DFT results

According to r2SCAN, ScTaO4 (Cmmm, No. 65) (remark: doubtful) has an average electron effective mass of 0.87 mₑ.
According to r2SCAN, ZrTaN2 (C2/m, No. 12) has a volume per atom of 11.3 Å3/atom.
At the rev-vdW-DF2 level, paraelectric SbSI (Pnma) shows a volume per atom of 29.7 Å3/atom. Experiment gives it a volume of 29.73 Å³/atom (diffraction).
At the PET-MAD-S 1.6 (machine-learned potential) level, In2AlAs2Sb (P3m1) shows a volume per atom of 28.7 Å3/atom.
At the PBE+D3(BJ) level, a 2D form of In2S3 (180°-twisted bilayer, S-on-S stacking) shows a cell length a of 3.801 Å, a mean nearest-neighbour distance of 2.583 Å, an out-of-plane distance between the outermost atoms of 15.69 Å and a center-to-center interlayer distance of 9.641 Å.
According to PBE+D3(BJ), a 2D form of InTe (bilayer, 180° twist, Te on top of In) has a VBM depth below vacuum of 5.05 eV.
According to PET-MAD-S 1.6 (machine-learned potential), ordered Ta0.5Nb0.5WGeSi3 (Pm, No. 6) ((1,1) superlattice) has a bulk modulus B0 of 169 GPa.
According to HSE06, a 2D form of WSeTe (bilayer, 180° twist, Te on top of Se) (remark: doubtful) has a VBM depth below vacuum of 5.67 eV.
At the PET-OMAD-S (machine-learned potential) level, ZrTi2VGe4 (Pmmm, No. 47) shows a volume per atom of 15.9 Å3/atom.
According to PBEsol, TiAl (P-3m1, No. 164) ((2,2) superlattice) has a volume per atom of 16.4 Å3/atom.
At the r²SCANh level, WTeO6 (R-3, No. 148) ((1,1) superlattice) shows a calculated bandgap of 3.08 eV.
According to PBE, Hg2TeSe (P3m1) (3 + 3 superlattice) has a volume per atom of 33.8 Å3/atom.
At the PBE+D3(BJ) level, a 2D form of WS2 (bilayer, 180° twist, S on top of W) shows an EA of 3.88 eV.
According to vdW-DF-cx, ordered InGa0.5Al0.5O3 (R3, No. 146) has a calculated bandgap of 1.99 eV.
According to BLYP, CrFeCN (P-6m2, No. 187) ((3,3) superlattice) has a magnetization M of 0.73 Bohr magnetons per atom.
At the r2SCAN level, MgGeAs2 (I-42d) shows an E_f of -0.37 eV/atom.
At the PW91 level, FeNiB2 (Amm2, No. 38) shows a near-Fermi-level density of states (DOS, window half-width ≈ 0.4 eV) of 0.431 states/eV per atom, a spin polarisation in the vicinity of the Fermi level of -2.04 % and a maximum local spin moment of 1.014 μB.
According to r2SCAN, TiGaAl2As4 (P-4m2, No. 115) (remark: doubtful) has a near-Fermi-level density of states (DOS, window half-width ≈ 0.4 eV) of 0.272 states/eV per atom and a spin polarisation in the vicinity of the Fermi level of 94.27 %.
According to PBE, a 2D form of PtSSe (parallel bilayer, Se-on-Se stacking) (remark: doubtful) has an EA of 5.39 eV.
At the PBE level, ZrSnSi4C2Ge4 (Pmm2) (1 + 1 superlattice) (remark: doubtful) shows a near-Fermi-level density of states (DOS, window half-width ≈ 0.4 eV) of 0.336 states/eV per atom.
At the PBEsol level, AgAuPdSn (Pmn21, No. 31) shows a theoretical density of 12.72 g/cm^3, a mean nearest-neighbour distance of 2.856 Å, a cell length a of 4.676 Å, a cell length b of 5.033 Å, a unit-cell parameter c of 5.881 Å and a mean interatomic distance between gold and its 12 nearest neighbouring atoms of 2.909 Å.
At the CHGNet 0.3.0 (machine-learned potential) level, ordered In0.25Ga0.25Al0.5P (Pm, No. 6) ((2,2) superlattice) shows a volume per atom of 21.9 Å3/atom.
According to LDA (VWN), a 2D form of Cd2PCl has a calculated bandgap of 0.00 eV.
At the r2SCAN level, Al2LaSbO6 (P4/mmm) (1 + 1 superlattice) shows an average electron effective mass of 0.44 mₑ.
According to RPBE, LiAu3 (P63/mmc, No. 194) has a near-Fermi-level density of states (DOS, window half-width ≈ 0.4 eV) of 0.221 states/eV per atom.
At the GW (G0W0@PBE) level, ordered MgSe0.5S0.5 (P4/mmm, No. 123) ((1,1) superlattice) shows a calculated bandgap of 3.45 eV.
At the PBE level, ordered In0.5Ga0.5P0.5Sb0.5 (Pmm2, No. 25) shows an E_f of -0.15 eV/atom.
At the PBE level, a 2D form of SnSb2Te4 (parallel-stacked bilayer, Te on top of Sb) shows a calculated lowest direct band-gap energy E_dir of 0.430 eV.
At the PBE level, HfZrN2 (P-6m2) shows an E_f of -1.80 eV/atom.
According to r2SCAN, ordered InI0.5Br0.5 (Amm2, No. 38) ((1,1) superlattice) has an E_f of -0.74 eV/atom.
At the PET-OMat-S (machine-learned potential) level, B4N2AsP (R3m, No. 160) ((1,1) superlattice) shows an elastic stiffness constant C44 of 150.8 GPa.
According to PBE, TaAgS2 (P63mc, No. 186) has an E_f of -0.72 eV/atom.